r²SCAN+rVV10 gives OsSbTe (space group P21/c) a volume of 22 Å³/atom. DFT (r2SCAN) predicts that ThAl12 (space group I4/mmm) has a volume of 17 Å³/atom. r²SCAN+rVV10 gives Bi₂S₃ (space group R3̄m, no. 166) a volume of 26 Å³/atom. In experiments on Bi2S3 (Pnma), the volume is 25.36 Å³/atom (diffraction). DFT (r2SCAN) gives Ag₂Zr (space group I4/mmm, no. 139) a volume of 19 Å³/atom. DFT (r2SCAN) predicts that N₂₈Ta₂₇ (space group P6̄m2, no. 187) (treated as non-magnetic) has a volume of 11 Å³/atom. DFT (r2SCAN) predicts that VCoAl (space group Cmcm) has a volume of 12 Å³/atom. DFT (r2SCAN) gives Y3PtAg2 (space group P4/mmm) a volume of 23 Å³/atom. r²SCAN+rVV10 predicts that MgO₃Zr (space group R3̄, no. 148) has a volume of 12 Å³/atom. HSEsol gives ordered K₀.₈₇₅Li₀.₁₂₅CaBiCl₆ (space group P1, no. 1) a volume of 32 Å³/atom. DFT (r2SCAN) gives Al₄CoLa (space group Pmma, no. 51) a volume of 18 Å³/atom. In the lab, it shows a volume of 18.40 Å³/atom (diffraction). r²SCAN+rVV10 predicts that Na₂PtTe₂ (space group Cmc2₁, no. 36) has a volume of 27 Å³/atom. HSEsol gives Cs8MnAu8I15Br8 (space group P1) a volume of 39 Å³/atom. r²SCANh gives ordered Mg₀.₁₂₅Zn₀.₈₇₅TeO₄ (space group C2, no. 5) a volume of 11 Å³/atom. DFT (r2SCAN) gives AlNaO₈S₂ (space group C2/m, no. 12) a volume of 12 Å³/atom. DFT (r2SCAN) gives Co₈Fe₄Ga₃Ge (space group R3̄m, no. 166) a volume of 11 Å³/atom. DFT (PBEsol) gives cuprostibite (Cu₂Sb) a volume of 16 Å³/atom. In experiments on it, the volume is 16.28 Å³/atom (diffraction). DFT (r2SCAN) gives Dy₂Ir₂Sn (space group P4/mbm, no. 127) a volume of 21 Å³/atom. hybrid DFT (HSE06) predicts that Mg4PdAl3Cr4S16 (space group P2/m) has a volume of 19 Å³/atom. r²SCAN+rVV10 gives Al₇BN₈ (space group Cm, no. 8) a volume of 10 Å³/atom. hybrid DFT (HSE06) gives Cu₂GeSe₃ (space group Cc, no. 9) a volume of 22 Å³/atom. When Cu2GeSe3 (Cc) is measured, the volume is 21.48 Å³/atom (293 K, diffraction). rev-vdW-DF2 predicts that Bi₃Te₄ (space group P3̄m1, no. 164) has a volume of 35 Å³/atom. DFT (r2SCAN) predicts that HfNi₄Pd (space group F4̄3m, no. 216) has a volume of 13 Å³/atom. HSE06+D3 gives ZnC2S2O6F6 (space group R-3) a volume of 13 Å³/atom. DFT (r2SCAN) predicts that AlB2-type CaSi₂ has a volume of 20 Å³/atom. In experiments on CaSi2 (P-3m1), the volume is 22.25 Å³/atom (diffraction).